Computed values

## wurtzite MgTe (P63mc), -1.5% biaxial strain in the (0001) plane
PET-OMAD-S+D3(BJ) (machine-learned potential) results
volume: 31.5 Å3/atom
observed: unstrained MgTe (P63mc): volume 33.00 Å³/atom (diffraction)

## In3GaAlP5 (Cm, monoclinic)
DFT-r2SCAN results
ΔEf: -0.47 eV per atom

## B5PAsSb3 (R3m, rhombohedral), -0.75% biaxial strain in the (10-10) plane
B3LYP results
calculated band gap: 1.74 eV

## RuAl2 (Fm-3m, cubic)
r2SCAN+rVV10 results
density of states within about 0.2 eV of the Fermi energy: 0.394 states/eV per atom
mean Fermi velocity ⟨vF⟩: 7.953 10⁵ m/s